carbon (C) (#166) by HSE06 → computed electronic band gap 0.0 eV [experimental value: C (diamond, Fd-3m): band gap = 5.5 eV (bulk)]
Ti4WMo3C4 (R3m) by vdW-DF-C09 (remark: doubtful: it includes the strain energy of another functional's geometry) → ΔEf -0.5 eV atom⁻¹
CaAgCu4 (#216) by r2SCAN → density of states N(E) averaged over approximately EF ± 0.2 eV 0.461 states/eV per atom, unscreened plasma energy averaged over polarisation directions 5.382 eV, ρ0λ averaged over transport directions 11.81 10⁻¹⁶ Ω m²
cobalt monoboride (CoB) (#63) by PBEsol+DMFT → largest paramagnetic-state d-shell local moment at long times 0.114 Bohr magnetons, largest instantaneous d-shell magnetic moment 1.411 Bohr magnetons, ratio of the quasiparticle effective mass to the band mass 1.315
Zr3Ir6Fe2Co (C2/m) by WC → total magnetic moment per atom 0.3 Bohr magnetons per atom
SnGeSi3 (#160) by r2SCAN → min. optical phonon freq. at Γ (imag. as negative) 51.82 cm⁻¹
copper trifluoride (CuF3) (#167), +1.2% (10-10) biaxial strain by PBEsol → E_strain 1.110 meV per atom, average in-plane stress (tensile positive) 1.242 GPa
Y2TiNbSi2 (#115) by r2SCAN+D3(BJ)-ATM → ΔEf -0.7 eV atom⁻¹
AlBN2 (#26), ε_biax = -3.6% in the (100) plane, all other strains zero by r2SCAN → ⟨dNN⟩ 1.620 angstrom, min. B–1NN distance 1.514 angstrom, distance from B to its farthest first-shell neighbor 1.658 angstrom
NaLiAg2HfS4 (#111), +1% (001) biaxial strain by DSH → computed direct band gap 4.786 eV
SnB2O3Cl2 (#157) by SCAN+rVV10 → ΔEf -1.8 eV atom⁻¹
Pb2ZnO2Cl2 (#12) by rVV10 → ΔEf -1.4 eV atom⁻¹
Rb2CsIrO6 (#225) by r2SCAN (remark: doubtful: two programs disagree under PBEsol) → 50th-percentile optical transition energy 2.016 eV
pentacopper silicide (Cu5Si) (#189) by SevenNet-l3i5 (machine-learned potential) → min. optical phonon freq. at Γ (imag. as negative) 101.1 cm⁻¹
aluminium nitride (AlN) (#225), -0.5% (111) biaxial strain by vdW-DF-C09 → computed direct band gap 5.687 eV [experimental value: AlN (F-43m): smallest direct gap = 5.93 eV (film, spectroscopic ellipsometry)]
MgHg2Be2ZnS6 (Cm) by r2SCAN50 → computed electronic band gap 5.0 eV
In2GaAlO6 (#187), at p = 10 GPa by PBEsol (remark: without LO-TO splitting) → highest-frequency Γ mode without LO–TO splitting 773 cm⁻¹
MgZrIrIn (#216) by HSE06 → lattice parameter a 4.651 angstrom, lattice parameter b 4.651 angstrom, unit-cell edge length c 6.578 angstrom, crystallographic density Dx 9.862 g cm⁻³, ⟨dNN⟩ 2.848 angstrom, mean interatomic distance between zirconium and its 8 nearest neighbouring atoms 2.848 angstrom
Mg3ZnO4 (#187) by HSE06 → computed electronic band gap 4.1 eV
GeClF (#62) by rVV10 (remark: without LO-TO splitting) → highest-frequency Γ mode without LO–TO splitting 327 cm⁻¹
w-boron nitride, -2.4% strain applied along the [1-100] axis by PBEsol on HSE06 bands + spin-orbit coupling → one-third of the trace of the electron mobility tensor at 300 K 2802 cm2/V·s, electron mobility parallel to the applied stress at 300 K 2932 cm2/V·s, mean electron mobility transverse to the applied stress at 300 K 2738 cm2/V·s, hole mobility μh at 300 K (averaged over directions) 928.0 cm2/V·s, hole mobility parallel to the applied stress at 300 K 1631 cm2/V·s, average hole mobility perpendicular to the stress at 300 K 576.2 cm2/V·s [experimental value: BN (cubic, F-43m): hole mobility = 500 cm²/(V s) (300 K, p-type, acceptor concentration 5e18 cm-3); unstrained BN (F-43m): electron mobility = 825 cm²/(V s) (295 K, Hall mobility, Hall effect)]
fluorite-type cobalt disilicide (#225), shear strain of +2.25% between the [110] and [001] directions by LDA (remark: without LO-TO splitting) → highest-frequency Γ mode without LO–TO splitting 355 cm⁻¹
krypton (Kr) (#223), at p = 6 GPa by rVV10 (remark: without LO-TO splitting) → highest-frequency Γ mode without LO–TO splitting 190 cm⁻¹
HfMoS3Te (#156) by rVV10 (remark: without LO-TO splitting) → highest-frequency Γ mode without LO–TO splitting 369 cm⁻¹